Simulation summary

Q: What does HSEsol give for an As atom occupying a Si lattice site in CrB-type YSi (1 in every 16 substituted)?
A: The D(E) averaged from about 0.4 eV below to about 0.4 eV above EF is 0.408 states/eV per atom.

Task: estimate the HSE06 result for a neutral Te-on-S antisite (next to 1 Sn and 2 Te) in a sheet of SnTeS₄ (36-atom host supercell) (remark: doubtful).
Answer: ionisation energy 6.4 eV

Q: What does PBEsol give for Pd₄Ag(0 0 1) surface (No. 71) (slab thickness = 20.8 Å)?
A: The surface energy is 2.0 J m⁻².

Task: estimate the r2SCAN result for Sc₂AgGa₂ (No. 127).
Answer: lattice constant a 6.754 angstrom, cell parameter along the c axis 4.133 angstrom, density 5.941 g/cc, mean nearest-neighbour distance 2.668 angstrom and shortest interatomic contact 2.544 angstrom

Task: estimate the PBEsol result for PbSO (P213).
Answer: V/N 18 Å³ per atom

Task: estimate the r2SCAN result for CsAlBiH (No. 156).
Answer: bulk modulus 24 GPa

Task: estimate the PBEsol result for a neutral Rh vacancy defect (4-fold site) in LaRh₆Si₃Sb (No. 187) (33-atom host supercell).
Answer: D(E) averaged from about 0.4 eV below to about 0.4 eV above EF 0.424 states/eV per atom

Q: What does HSE06 give for a neutral Ir-on-Ti antisite in Ti2Ir6B (P4/mmm) (36-atom cell)?
A: The D(E) averaged from about 0.4 eV below to about 0.4 eV above EF is 0.430 states/eV per atom.

Task: estimate the HSE06 result for the (100) surface of ScZrSi (P4/nmm) (8.0 Å film).
Answer: E_vac − EF 3.4 eV

Task: estimate the AM05 result for a neutral Cu interstitial in SrPtH4 (Immm) (36-atom cell) (remark: doubtful).
Answer: net μ_spin per cell 0.006 Bohr magnetons and maximum spin magnetic moment on a single atom 0.001 Bohr magnetons

Q: What does r2SCAN give for CaMgCu(1 0 0) surface (No. 129) (slab thickness = 8.5 Å)?
A: The surface energy is 0.8 J m⁻².

Task: estimate the HSE06 result for ScInAlN₃ (No. 15) (remark: doubtful: it includes the strain energy of another functional's geometry).
Answer: formation energy from the elements -0.9 eV/atom

Q: What does PET-OMat-S (machine-learned potential) give for Au₈AgZn₆(0001) surface (No. 148) (slab thickness = 10.6 Å)?
A: The surface energy is 0.6 J m⁻².

Task: estimate the PBEsol result for LaYAuZn(1 1 0) surface (No. 99) (slab thickness = 10.2 Å).
Answer: E_vac − EF 3.2 eV

Task: estimate the HISS result for a (100)-oriented film of BaCdBiF (thickness ≈ 9 Å, indices referred to the ordered cell, P substituted for the outermost Bi).
Answer: E_vac − E_CBM 1.6 eV

Q: What does MS1 give for Hf₃Ti₄C₂N₅ (No. 160) (remark: doubtful: it includes the strain energy of another functional's geometry)?
A: The formation energy from the elements is -1.5 eV/atom.

Task: estimate the vdW-DF3-opt2 result for a neutral Au-on-Ag antisite in Au₄AgZn₂Al (No. 166) (32-atom host supercell).
Answer: D(E) averaged from about 0.4 eV below to about 0.4 eV above EF 0.271 states/eV per atom

Task: estimate the HSE03 result for a neutral Cu vacancy defect in Ba₂CuO₂F₂ (No. 139) (35-atom host supercell).
Answer: D(E) averaged from about 0.4 eV below to about 0.4 eV above EF 0.101 states/eV per atom

Q: What does PBEsol give for Ag substituting for Cu (site 2 of 2) in Cu3V2O8 (P21/c) (1 in 6) (remark: not the ground state; doubtful: the moment doesn't fit the electron count, so bands are partly filled on this k-mesh)?
A: The D(E) averaged from about 0.4 eV below to about 0.4 eV above EF is 0.282 states/eV per atom, the electron spin polarization in an energy window around EF is -14.84 %, the net μ_spin per cell is 3.859 Bohr magnetons and the maximum spin magnetic moment on a single atom is 0.555 Bohr magnetons.

Task: estimate the HSE06 result for a Hf atom occupying a Sr lattice site in SrSnO₃ (No. 74) (1 in every 8 substituted).
Answer: theoretical max. energy gap near EF 2.752 eV and theoretical energy separation between the highest filled and lowest empty states 0.000 eV
Experimentally, undoped SrSnO3 (Pnma) has a band gap of 3.93 eV.

Q: What does WC give for the (100) surface of PbSn2Te3 (Immm) (4.5 Å film)?
A: The theoretical minimum direct energy gap is 1.050 eV.

Task: estimate the PBEsol result for V substituting for La in La2BiO2 (I4/mmm) (1 in 10).
Answer: D(E) averaged from about 0.4 eV below to about 0.4 eV above EF 0.309 states/eV per atom, electron spin polarization in an energy window around EF 45.46 %, net μ_spin per cell 1.794 Bohr magnetons and maximum spin magnetic moment on a single atom 1.357 Bohr magnetons

Q: What does r2SCAN+D3(BJ)-ATM+SOC give for the (010) surface of SrPtCuAl5 (Imm2) (7.3 Å film)?
A: The E_vac − EF is 3.9 eV.

Q: What does SOGGA give for ordered In₀.₆Al₀.₄P(1 1 0) surface (No. 12) (slab thickness = 14.1 Å)?
A: The D(E) averaged from about 0.2 eV below to about 0.2 eV above EF is 0.380 states/eV per atom.

Task: estimate the r2SCAN result for a Pb atom occupying a Se lattice site (site 2 of 3) in HfSe₃ (No. 11) (1 in every 24 substituted) (remark: doubtful: it includes the strain energy of another functional's geometry).
Answer: substitutional energy 0.2 eV

Task: estimate the SG4 result for Rb₂MgFeH₆ (No. 164).
Answer: elastic modulus C44 6.77 GPa, polycrystalline Poisson's ratio ν (Hill average) 0.236, longitudinal wave velocity of the polycrystalline aggregate 3.705 km s⁻¹, transverse wave speed cT in a polycrystalline solid 2.176 km s⁻¹ and Debye temperature from elastic wave velocities 292.9 K

Q: What does HSE06 give for a Cd atom occupying a Li lattice site in LiCu₃TiTe₄ (No. 215) (1 in every 4 substituted)?
A: The theoretical max. energy gap near EF is 0.777 eV, the theoretical energy separation between the highest filled and lowest empty states is 0.765 eV, the net μ_spin per cell is 1 Bohr magnetons and the maximum spin magnetic moment on a single atom is 0.290 Bohr magnetons.
In experiments on undoped LiCu3TiTe4 (P-43m), the band gap is 1.34 eV (powder, diffuse reflectance).

Task: estimate the HSE06 result for a neutral Nb vacancy defect in Hf₃NbCN₂ (No. 44) (35-atom simulation cell, with respect to the elemental phases) (remark: doubtful: it includes the strain energy of another functional's geometry).
Answer: defect formation enthalpy ΔHf 3.9 eV

Task: estimate the PET-OMAD-S (machine-learned potential) result for a neutral Ti vacancy defect (14-fold site) in Ti₆Al₂P (No. 189) (54-atom simulation cell, with respect to the elemental phases).
Answer: defect formation enthalpy ΔHf 2.5 eV

Q: What does optPBE-vdW give for As substituting for S in a sheet of TaS2 (1 in 24) (remark: doubtful: it includes the strain energy of another functional's geometry)?
A: The substitutional energy is 1.8 eV.

Task: estimate the MACE-MPA-0 (machine-learned potential) result for a Si atom occupying an O lattice site in CaO (1 in every 16 substituted).
Answer: substitutional energy 9.9 eV

Q: What does PBEsol give for the (11-20) surface of BaIr2PdGa4 (R-3m) (4.3 Å film)?
A: The surface energy is 1.2 J m⁻².